DFT results

Within r²SCAN+rVV10, Rb4CoO2I2 in Immm, orthorhombic is found to have a volume of 34.6 Å^3/atom. SrCaBiS4 in P-1, triclinic was studied in r²SCAN+rVV10, where its volume equals 25.0 Å^3/atom. Within r2SCAN meta-GGA, V2F9 in P1, triclinic is found to have a volume of 12.9 Å^3/atom. Experimentally, ReO2 (Pbcn) has a volume of 10.41 Å³/atom (diffraction). rhenium dioxide in I4/mcm, tetragonal was studied in DFT (PBE), where its volume equals 10.0 Å^3/atom. Within r²SCAN+U, Cs2MoTcCl9 in R3m, rhombohedral is found to have a volume of 31.9 Å^3/atom. Cs2Cd3SnAs4 in Ibam, orthorhombic was studied in r²SCAN+rVV10, where its volume equals 29.7 Å^3/atom. Within r2SCAN meta-GGA, MnNbO4 in P-421m is found to have a volume of 11.1 Å^3/atom. Within r2SCAN meta-GGA, HfWC2 in P63/mmc (no spin) is found to have a volume of 11.2 Å^3/atom. Re3S4Br in P-1, triclinic was studied in DFT (PBE), where its volume equals 25.0 Å^3/atom. CaAl2ThO6 in Pmn21 was studied in DFT (PBE), where its volume equals 10.8 Å^3/atom. Within DFT (PBE), EuRe4B4 in P42/n is found to have a volume of 13.1 Å^3/atom. Bi2AlCrO6 in Pc, monoclinic was studied in r²SCAN+U, where its volume equals 11.6 Å^3/atom. CsMnCl2F in R3m, rhombohedral was studied in r²SCAN+rVV10, where its volume equals 24.9 Å^3/atom. Experimentally, CsI (Pm-3m) has a volume of 47.62 Å³/atom (diffraction). CsI in F-43m was studied in DFT (PBE), where its volume equals 83.6 Å^3/atom. CsBa2Ta3O10 in Amm2 was studied in r2SCAN meta-GGA, where its volume equals 14.7 Å^3/atom. TiCo2Zn in Fm-3m was studied in r2SCAN meta-GGA, where its volume equals 12.2 Å^3/atom.